When Ba<sub>3</sub>PbSe<sub>4</sub> [Pm-3m] is calculated with PBEsol, the conduction-band effective mass is 0.18 m₀. When delafossite AlCuO<sub>2</sub> [R-3m] (uniaxial strain ε = -0.75% along [11-20]) is calculated with PBEsol, the c lattice constant is 16.94 angstrom, the theoretical density is 5.149 g/cm^3, the average nearest-neighbour interatomic distance is 1.868 angstrom, the shortest Al–neighbor distance in the first coordination shell is 1.902 angstrom, the longest Al bond length in the first coordination shell is 1.911 angstrom and the ⟨ε<sub>⊥</sub>⟩ is 0.128 %. Experimentally, unstrained AlCuO2 (delafossite, R-3m) has a = 2.86, c = 16.95 Å and a density of 5.06 g/cm³. When ordered Ta<sub>0.5</sub>Nb<sub>0.5</sub>N [P-6m2] (1:1 superlattice) is calculated with LDA (remark: doubtful: it includes the strain energy of another functional's geometry), the ΔH<sub>f</sub> is -1.6 eV per atom. We ran WC on ScNi2Si2 [I4/mmm] and found that its theoretical energy gap is 0.0 eV. We ran GW (G0W0 from PBE) on PtS [P42/mmc] (at 10 GPa) and found that its theoretical energy gap is 0.7 eV. When PtS (tetragonal, B17, P42/mmc) is measured, the band gap is 0.64 eV (polycrystal, thermal gap, p-type). When cubic BaO<sub>3</sub>Sn (at 5 GPa) is calculated with HSE06@PBE, the theoretical direct gap E<sub>g</sub>,dir is 3.421 eV. Experiment gives BaO3Sn (Pm-3m) at ambient pressure a smallest direct gap of 3.5 eV (single crystal, onset of direct absorption, approximate, ellipsometry). We ran PBE+D3 on Na2Se [Fm-3m] (on the lattice of Na2S) and found that its hole effective mass (harmonic mean over directions) is 0.760 m₀. We ran r2SCAN on AgHgS [Cmcm] (remark: doubtful: it relaxed to a cell whose proportions differ from the given one's by over 8%) and found that its volume is 26 Å3/atom. When GeMgN<sub>2</sub> [P3m1] (biaxially strained by +1.5% in the (0001) plane) is calculated with PBEsol, the Debye temperature (elastic) is 580.7 K. When fcc Ir [Fm-3m] is calculated with LDA, the volume is 14 Å3/atom. Measurements on it find a volume of 14.15 Å³/atom (diffraction). We ran r2SCAN on ε-NTa [P-62m] (at 9 GPa) and found that its theoretical energy gap is 0.0 eV. Measurements on NTa (ε, hexagonal, P-62m) at ambient pressure find a band gap of 0 eV (a metal, no gap). When AlTa [P-3m1] is calculated with PBE, the density of electronic states g(E) within roughly 0.2 eV on either side of the Fermi level is 0.608 states/eV per atom and the average Fermi velocity is 4.183 10⁵ m/s.